compound  space group  system  functional  atomic volume [Å³/atom]  expt.
InGaSSe  Cm  ε_biax = -2.25% in the (001) plane  r2SCAN+D3(BJ)  24.0  -
MgYAlGe2  P3m1  -  DFT (LDA)  20.8  -
Hg2SnPbP4  I-4  -  DFT-r2SCAN  26.2  -
CaY2InN  P4/mmm  -  DFT (LDA)  21.2  -
ordered SrS0.25Se0.75  Pmmm  -  r2SCAN+D3(BJ)-ATM  29.6  -
TlRbHgTe  F-43m  -  WC  33.5  -
NbNiSi  P63mc  -  DFT-HSE06  13.6  -
chalcopyrite magnesium silicon nitride  -  -  DFT-PBEsol  10.6  -
Au3TaSeTe3  R3m  -  MACE-MPA-0 (machine-learned potential)  30.3  -
AgCuGa2  Pmm2  -  DFT-PBEsol  15.0  -
ordered Sn0.5Ge0.25Si0.25  Pmm2  -  DFT (LDA)  26.4  -
Ca2HfVSb4  P2/m  -  DFT-HSE06  27.2  -
Ga3AlPSb3  Cm  +1% biaxial strain in the (010) plane  PET-OMat-S (machine-learned potential)  27.9  -
Cd2Zn3STe4  R3m  -  HISS  29.0  -
AuPt  P-6m2  -  PET-OMAD-S (machine-learned potential)  19.5  -
CaMg5Sb4  P-3m1  -  MS1  27.6  -
Li2Ga2Se3Te  C2  -  DFT-PBEsol  24.4  -
Zn3S2Se  I-4m2  ε_biax = -1% in the (100) plane  DFT-PBEsol  19.9  -
GaAl2BAs4  P3m1  -  rev-vdW-DF2  21.3  -
β-NiMn  -  under uniaxial strain of +1.6% in the [110] direction  DFT-r2SCAN  12.6  unstrained NiMn (Pm-3m): volume = 13.23 Å³/atom (diffraction)
Nb6SnBi  Pm-3  -  DFT-r2SCAN  18.9  -
InAl2Sb3  Imm2  -  DFT-PBEsol  31.0  -
Al4GaP4As  Imm2  -  DFT-PBEsol  20.8  -
BiPTe2I2  Pm  -  HSE06+D3(BJ)  32.4  -
β-silver tetraiodocadmate  I-42m  ε_biax = +2.4% in the (100) plane  GFN1-xTB (tight binding)  38.7  -
K2AgRhH6  P-3m1  -  HISS  15.4  -
HfSn2S6  R-3  at 0.5 GPa  HSE06+D3(BJ)  21.6  -
CaBr4  P-1  -  optB88-vdW  31.2  -
Ni6SnSb  P-6m2  -  PET-OMat-S (machine-learned potential)  12.9  -
LiScSTe  P3m1  -  rSCAN  24.0  -
Ca2Mg3Ga  R-3m  -  rMS-RPBEl  27.1  -
MgHgZnCdTe4  Cm  -  DFT-r2SCAN  33.2  -